First-principles data

compound	space group	system	theory	remark	computed energy gap [eV]	experiment
PbAt2	-	two-dimensional structure, bilayer, parallel stacking, At over Pb	HISS+SOC	-	1.18	-
Ag2PbS3	Cmc2_1, No. 36	-	N12-SX	doubtful: the gap is so narrow that the bands may be crossed or inverted	0.09	-
La4GeSi3	Pmm2, No. 25	-	HSE12s+SOC	-	0.00	-
MnSeS	P-3m1, No. 164	2/2 SL	mBEEF	-	0.00	-
MnVFeSi	F-43m	1 + 1 superlattice	PBEsol+SOC	not the ground state	0.00	-
MgCdScN	P2/m, No. 10	1/1 SL	OFR2	-	0.00	-
Ga2PSb	Cm, No. 8	-	AM05	doubtful: the gap is so narrow that the bands may be crossed or inverted	0.06	-
K2BrCl	P4/mmm	1 + 1 superlattice	r2SCAN+D4	-	5.40	-
Lu2BiO2	I4/mmm, No. 139	-	HSE06	-	0.00	band gap = 0 eV (ThCr2Si2 type, a metal, no gap)
Ti2Zn3Rh3	R-3m	1 + 1 superlattice	HSE06	-	0.00	-
Cd3Zn3SeSTe4	P1, No. 1	2/2 SL	PBE0@PBE	doubtful: differences from other cells or methods may come from unequal k-meshes, smearings or other settings	1.86	-
BaSrSe4Te2	P-4	1 + 1 superlattice	HSEsol	-	1.78	-
Re2AlGaSi2	P2_1/m, No. 11	2/2 SL	HSE06	-	0.95	-
ZrTiGe	P4/nmm, No. 129	-	r2SCAN	-	0.00	-
O1-NiO2	P-3m1	-	LDA+U	-	1.01	-
CrN	Pnma, No. 62	-	r2SCAN-L	-	0.00	-
Ba2Sr2Hg3Ga	Pmm2, No. 25	1/1 SL	r2SCAN+D3(BJ)-ATM	-	0.00	-
WZ InP	-	-	B3LYP	-	1.67	InP (P63mc): band gap = 1.42 eV (nanostructure, 300 K, photoluminescence)
Mn2Rh2Co2AlGa	P-4m2, No. 115	1/1 SL	HSE06	-	0.00	-
α-PtO2	P-3m1, No. 164	-	r2SCAN+rVV10	-	1.67	PtO2 (P-3m1): band gap = 1.8 eV (nanostructure, quoted from Jin et al.)
W2SiGe3	Amm2, No. 38	-	HSE06	-	0.00	-
Ti2Ru3Sb2	R3m, No. 160	-	LDA	-	0.30	-
LaIrPdSb2	P4/nmm, No. 129	-	LAK	-	0.00	-
AgCuAuI4	I-4, No. 82	-	GFN1-xTB (tight binding)	-	0.00	-
Cs5KSbAs	P-6m2, No. 187	1/1 SL	LDA	-	0.00	-
ZrTiIr6	Fm-3m, No. 225	1/1 SL	PBEsol	-	0.00	-
Mg4Ru2CuAg	P4/mmm, No. 123	3/3 SL	HSE12s	-	0.00	-
Cr2Rh	Fd-3m	-	HISS	-	0.00	-
LaCeCu2Si2	P-6m2, No. 187	2/2 SL	TASK	-	0.00	-
Ga2TeSe	-	two-dimensional structure, two monolayers stacked with a 180° twist, selenium over hollow sites	LDA	-	0.84	-
NaCuMnTe2	P3m1, No. 156	-	HSE06	-	1.69	-
NiPtO4	P-3m1, No. 164	1/1 SL	HSE06	-	1.51	-